{"compound": "tetragonal Ge2Ho2O7", "space_group": "P41212", "method": "DFT-r2SCAN", "static relative permittivity": 10.7}
{"compound": "rhombohedral B2BaO6Si", "space_group": "R-3", "method": "DFT-r2SCAN", "E_f [eV/atom]": -2.88}
{"compound": "orthorhombic Cl2K3NaS3", "space_group": "Pmn21", "method": "r2SCAN+rVV10", "magnetic moment [μ_B/atom]": 0.00}
{"compound": "monoclinic CoFeP5S", "space_group": "C2/m", "method": "DFT-r2SCAN", "E_f [eV/atom]": -0.43}
{"compound": "rhombohedral ClOSc", "space_group": "R-3m", "system": "temperature: 600, doping: 21", "method": "DFT-r2SCAN", "electron conductivity effective mass at n = 10²¹ cm⁻³ and 600 K [m0]": 1.73, "electron complexity factor at 600 K and n = 10²¹ cm⁻³": 1.4, "maximum n-type power factor along the best axis at 600 K (τ = 10 fs) [μW/(cm K²)]": 37.5, "hole conductivity effective mass at p = 10²¹ cm⁻³ and 600 K [m0]": 3.34, "hole complexity factor at 600 K and p = 10²¹ cm⁻³": 0.8, "peak thermoelectric power factor (PF) for holes along the most favourable axis at 600 K with a constant relaxation time of 10 fs [μW/(cm K²)]": 30.1}
{"compound": "NaZrCl4", "space_group": "P-1", "method": "HSE06+D3", "V/N [Å^3/atom]": 24.0}
{"compound": "orthorhombic Ca2MgP2", "space_group": "Cmc21", "method": "perturbation theory for the dielectric response (r2SCAN)", "high-frequency relative permittivity used in polaron modelling": 7.15}
{"compound": "monoclinic AgAuHgS2", "space_group": "C2/c", "method": "DFT-r2SCAN", "magnetic moment [μ_B/atom]": 0.00}
{"compound": "trigonal Ca4Cu2IP3", "space_group": "P-3m1", "method": "DFT-HSE06", "calculated direct band gap [eV]": 1.47}
{"compound": "3R-AgAlO2", "method": "DFT-HSE06", "calculated direct band gap [eV]": 4.16, "mass density [g/cm³]": 6.28, "decomposition energy ΔE_d (compound minus competing phases) [meV per atom]": -32}
{"compound": "trigonal CdO6TeZr", "space_group": "P312", "method": "DFT-r2SCAN", "rigidity modulus [GPa]": 45, "E [GPa]": 119}
{"compound": "KMg4(BO3)3", "space_group": "P2/c", "method": "DFT-r2SCAN", "remark": "without LO-TO splitting", "highest phonon wavenumber at q = 0 (without LO–TO splitting) [cm⁻¹]": 1414}
{"compound": "tetragonal BrITl", "space_group": "I-4m2", "method": "r2SCAN+rVV10", "V/N [Å^3/atom]": 39.8}
{"compound": "monoclinic K2Pb2S3", "space_group": "P2/c", "method": "DFT-r2SCAN", "ω_max(Γ) without LO-TO splitting [cm⁻¹]": 268, "wavenumber of the most intense infrared absorption band [cm⁻¹]": 198, "fraction of the total IR intensity in the strongest line [%]": 31, "band strength A of the most intense infrared absorption [km/mol per formula unit]": 703, "volume-normalized sum of all IR mode intensities [km/mol per Å³]": 9.73}
{"compound": "cubic BaBi4La3", "space_group": "Pm-3m", "method": "DFT-r2SCAN", "magnetic moment [μ_B/atom]": 0.00}
{"compound": "Na4Ti4SnO12", "space_group": "P3", "method": "DFT-r2SCAN", "mass density [g/cm³]": 4.11, "decomposition energy ΔE_d (compound minus competing phases) [meV per atom]": 28, "cohesive energy (E_coh) [eV/atom]": 5.62}
{"compound": "hexagonal CuGeO7Tb3", "space_group": "P63", "method": "r2SCANh", "remark": "4f levels left out", "calculated direct band gap [eV]": 3.23}
{"compound": "orthorhombic GdH4Ir2Sc", "space_group": "Amm2", "method": "DFT-r2SCAN", "remark": "the magnetic order is undecided", "maximum magnetic moment on an individual atom [μB]": 6.87, "magnetisation μ_0M [T]": 0.00, "abs((N_↑ − N_↓)/(N_↑ + N_↓)) at E_F [%]": 0.0, "FM stabilisation energy against the most favourable competing order [meV per magnetic atom]": -3.2}
{"compound": "Ag2BaSiTe4", "space_group": "I222", "method": "PBEsol, harmonic", "lowest zone-centre optic phonon wavenumber calculated with PBEsol (negative when imaginary) [cm⁻¹]": -12, "highest Γ-point phonon frequency without LO-TO splitting (PBEsol) [cm⁻¹]": 347, "lowest cell-doubling zone-boundary phonon frequency from PBEsol (imaginary frequencies given as negative) [cm⁻¹]": 10, "PBEsol minimum phonon frequency ω_min (negative if imaginary, otherwise set to 0) [cm⁻¹]": -12, "top of the phonon spectrum calculated with PBEsol [cm⁻¹]": 358}
{"compound": "beta-SeO2", "space_group": "Pmc21", "method": "optB86b-vdW", "mass density [g/cm³]": 4.31, "decomposition energy ΔE_d (compound minus competing phases) [meV per atom]": -182, "experimental value": "SeO2 (downeyite, P42/mbc): density 4.161 g/cm³ (X-ray)"}
{"compound": "tetragonal NOPTh2", "space_group": "I-4m2", "method": "a calculation of effective masses (r2SCAN on HSE06's structure, without spin-orbit coupling)", "average hole effective mass [m0]": 0.47, "electron density-of-states effective mass [m0]": 0.55, "lightest principal electron mass [m0]": 0.36, "effective electron mass m_n* in the direction of largest mass [m0]": 1.81, "vertical energy gap from the conduction band edge to the next band up [eV]": 0.15, "r²SCAN hole DOS mass m_dh [m0]": 1.84}
{"compound": "LiRh2Sn", "space_group": "Fm-3m", "method": "DFT-r2SCAN", "V/N [Å^3/atom]": 14.5}
{"compound": "K3SbO3", "space_group": "P213", "method": "DFT-r2SCAN", "V/N [Å^3/atom]": 20.9, "experimental value": "volume 20.81 Å³/atom (293 K, diffraction)"}
{"compound": "monoclinic C2LiN4Sc", "space_group": "C2/m", "method": "DFT-PBEsol", "V/N [Å^3/atom]": 11.2}